| Crystal | Symmetry | System | experimental value | Theory | Remark | Result |
|---|---|---|---|---|---|---|
| HgBeF$_{4}$ | Cmcm | - | - | r²SCAN | - | E$_{f}$ -2.5 eV per atom |
| Ga$_{16}$Al$_{15}$Si$_{2}$As$_{31}$ | P1 | - | - | r²SCAN | - | volume per atom 23 Å3/atom |
| Zr$_{2}$Nb$_{3}$N$_{6}$ | P6$_{3}$/mcm | - | - | r²SCAN | - | volume per atom 12 Å3/atom |
| Ba$_{3}$In$_{2}$As$_{4}$ | C2/c | - | - | r2SCAN+rVV10 | - | E$_{f}$ -1.1 eV per atom |
| TaPd2 | I4/mmm | - | TaPd2 (Immm): volume = 15.36 Å³/atom (diffraction) | LDA | - | volume per atom 15 Å3/atom |
| K$_{2}$ZnZrSe$_{4}$ | Fddd | - | - | r2SCAN+rVV10 | - | calculated density 3.76 g/cm³; atomisation energy per atom 3.86 eV per atom |
| Ba31O30(OH)Br | P1 | - | - | PBE0 | - | calculated density 5.86 g/cm³; energy above the lowest-energy combination of other phases 24 meV/atom |
| Gd$_{7}$ZrTa$_{8}$O$_{32}$ | C2 | - | - | r²SCAN | the magnetic order is undecided | largest atom-resolved magnetic moment 6.88 Bohr magnetons; saturation magnetisation μ_0M_s 0.39 T; ferromagnetic stabilization energy relative to the lowest competing magnetic order -1 meV per magnetic atom |
| ZnNi$_{4}$O$_{6}$ | Cmcm | - | - | r²SCAN | - | E$_{f}$ -1.2 eV per atom |
| V$_{10}$Re$_{3}$Fe$_{3}$Sb$_{2}$ | I4/mmm | - | - | r²SCAN | - | theoretical bandgap 0.0 eV |
| Cu16Al16Si4O41 | P1 | - | - | r2SCAN+U+rVV10 | - | calculated density 4.60 g/cm³; energy above the lowest-energy combination of other phases 49 meV/atom; electronic density of states at the Fermi level N(E$_{F}$) 0.09 per eV per atom |
| CoNbO$_{4}$ | P2/c | neutral vacant O site (Va$_\text{O}$), O-rich | - | r²SCAN | - | energy of formation 3.1 eV |
| C49 TiGe$_{2}$ | - | - | - | LDA | - | bulk modulus B 127 GPa |
| Hg$_{3}$Bi$_{2}$Sb$_{2}$ | R3m | - | - | r2SCAN+D4 | - | modulus of rigidity 12 GPa; Young's modulus E 31 GPa |
| Cs$_{2}$Nb$_{3}$Sb$_{3}$ | P$\bar{6}$m2 | - | - | r2SCAN+rVV10 | - | E$_{f}$ -0.4 eV per atom |
| AcInN$_{2}$ | Pnma | - | - | HSE06 | - | net spin moment 0.0 Bohr magnetons per atom |
| Pd$_{2}$PtGa | P4/mbm | - | - | r²SCAN | - | E$_{f}$ -0.5 eV per atom |
| ZrZnPb | P6$_{3}$/mmc | (10$\bar{1}$1) slab | - | r²SCAN | - | electron work function 4.3 eV |
| DyTm$_{3}$O$_{6}$ | R3 | neutral vacant O site (Va$_\text{O}$), O-rich | - | r²SCAN | - | energy of formation 7.3 eV |
| Sc$_{3}$CO$_{2}$ | Cmcm | - | - | r²SCAN | - | bulk modulus B 169 GPa |
| PbMgO3 | R-3 | - | - | r²SCAN | - | volume per atom 12 Å3/atom |
| Sc$_{16}$Pt$_{7}$Ge$_{8}$ | P1 | H in an interstitial position (H$_\text{i}$) | - | r²SCAN | - | E$_{bind}$ (single H interstitial) 0.71 eV; excess volume of the cell with one added H atom over the pristine cell -6.9 Å3; change in total cell magnetisation on addition of one hydrogen atom 0.00 Bohr magnetons |
| BeGaAlO$_{4}$ | R$\bar{3}$ | F in an interstitial position (F$_\text{i}$) | - | the study of a defect (r2SCAN, against HSE06's band edges, with one trapped carrier's self-interaction removed) | - | defect formation energy E$_{f}$ (E$_{F}$ at midgap, most favorable chemical potentials) 1.24 eV; mid-gap formation enthalpy ΔH$_{f}$ of the F interstitial (Δμ_F = 0 relative to the element) -1.69 eV |
| Na3GaO3 | P21/c | - | - | r²SCAN | - | bulk modulus B 54 GPa |
| AgMg$_{23}$W$_{7}$ReO$_{48}$ | P1 | - | - | r2SCANh | - | net spin moment 0.0 Bohr magnetons per atom |
| Ir2BeSi | P4/mmm | - | - | PBEsol | - | calculated density 14.84 g/cm³; energy above the lowest-energy combination of other phases 105 meV/atom; electronic density of states at the Fermi level N(E$_{F}$) 0.29 per eV per atom |
| MgSc2HfTe6 | P-31c | - | - | r2SCAN+rVV10 | - | bulk modulus B 38 GPa |
| Fe$_{6}$Co$_{6}$Si$_{5}$Te$_{3}$ | P$\bar{6}$ | - | - | r²SCAN | - | modulus of rigidity 43 GPa; Young's modulus E 112 GPa |
| AsPSe$_{3}$ | P2$_{1}$/c | - | - | r2SCAN+D4 | - | modulus of rigidity 12 GPa; Young's modulus E 30 GPa |
| blue gold (AuIn$_{2}$) | - | - | - | r²SCAN | - | bulk modulus B 68 GPa |
| Cd4Ta2O9 | P-3c1 | (0001) surface | - | r²SCAN | - | surface energy σ 0.8 J m⁻² |
| Nb$_{2}$N$_{3}$ | Pnma | (1 0 0) slab | - | r²SCAN | - | electron work function 5.4 eV |